First-principles data

When the (001) surface of KO4Cl (Pnma) (3.6 Å film) is calculated with PBE+D3(BJ), the ionization energy is 7.32 eV.
We ran LDA on the ordered ZnSe₀.₅Te₀.₅(112̄0) surface (P3m1, trigonal) (t_film = 6.2 Å) and found that its ionization energy is 5.84 eV.
When the ordered Mg₀.₅Cd₀.₅Se(112̄0) surface (P3m1, trigonal) (t_film = 4.3 Å) is calculated with AM05, the ionization energy is 6.19 eV.
When the PbSn₃O₈(010) surface (Cmmm, orthorhombic) (t_film = 10.4 Å) is calculated with r²SCAN+rVV10, the ionization energy is 7.47 eV.
We ran GGA-PBEsol on the (010) surface of LiNO2 (Imm2) (12.9 Å film) and found that its ionization energy is 7.00 eV.
We ran HSE06@PBE on the ordered Mg₀.₅Zn₀.₅O(101̄0) surface (R3̄m, rhombohedral) (t_film = 5.2 Å) and found that its ionization energy is 5.43 eV.
When the (010) surface of Zn2CdHg3Te6 (Cm) (13.4 Å film) is calculated with HSE, the ionization energy is 5.59 eV.
We ran HSE06@PBE on the ordered In₀.₅Al₀.₅Sb(112̄0) surface (R3m, rhombohedral) (t_film = 4.5 Å) and found that its ionization energy is 5.26 eV.
When the (11-20) surface of Zn2STe (R3m) (6.1 Å film) is calculated with GGA-PBEsol, the ionization energy is 5.52 eV.
We ran GGA-PBEsol on the ordered Ga₀.₈Al₀.₂P(100) surface (I4̄m2, tetragonal) (t_film = 7.7 Å) and found that its ionization energy is 5.44 eV.
We ran GGA-PBEsol on a film with its surfaces parallel to the (0001) planes of Al₂O₃ (thickness ≈ 9 Å, Ga substituted for the outermost Al) and found that its ionization energy is 6.42 eV.
When the chalcopyrite CaGeN₂(110) surface (t_film = 7.7 Å) is calculated with GGA-PBEsol, the ionization energy is 4.58 eV.
When the ordered Sc₀.₅In₀.₅N(110) surface (P4/mmm, tetragonal) (t_film = 4.6 Å) is calculated with GGA-PBEsol, the ionization energy is 3.85 eV.
When a sheet of Tl2ClI (Amm2) (1 layer) is calculated with rev-vdW-DF2 (remark: doubtful), the ionization energy is 5.07 eV.
We ran GGA-PBE on the polar orthorhombic ZrO₂(100) surface (t_film = 10.6 Å) and found that its ionization energy is 7.08 eV.
When the ordered Sn₀.₅Si₀.₅O₂(100) surface (Pmn2₁, orthorhombic) (t_film = 7.4 Å) is calculated with LDA, the ionization energy is 6.55 eV.
We ran rev-vdW-DF2 on a sheet of Sn2SSe (Pmc21) (2 layers) (remark: doubtful) and found that its ionization energy is 4.46 eV.
Experiment gives the (110) surface of GaP (F-43m) an ionisation energy of 6.01 eV ((110) face). When the zinc-blende GaP(110) surface (t_film = 15.6 Å) is calculated with PBE+D3(BJ), the ionization energy is 5.33 eV.
When the Li₂MnO₂(0001) surface (P3̄m1, trigonal) (t_film = 15.7 Å) is calculated with GGA-PBEsol, the ionization energy is 1.74 eV.
When the HgPbSTe(112̄0) surface (R3m, rhombohedral) (t_film = 9.6 Å) is calculated with PBEsol+D3(BJ), the ionization energy is 4.97 eV.
When the hexagonal Lu₂O₃(0001) surface (t_film = 5.7 Å) is calculated with GGA-PBEsol, the ionization energy is 6.44 eV.
We ran GGA-PBE on a film with its surfaces parallel to the (112̄0) planes of ordered Ga₀.₅Al₀.₅N (thickness ≈ 8 Å) and found that its ionization energy is 5.69 eV.
We ran r²SCAN+D3(BJ) on a two-dimensional crystal of BiSbTe₃ (R3m, rhombohedral) (1 ML) (remark: doubtful) and found that its ionization energy is 5.29 eV.
We ran GGA-PBEsol on the alpha-Sn(311) surface (Fd3̄m, cubic) (11.8 Å slab, dangling bonds saturated with H) and found that its ionization energy is 4.69 eV.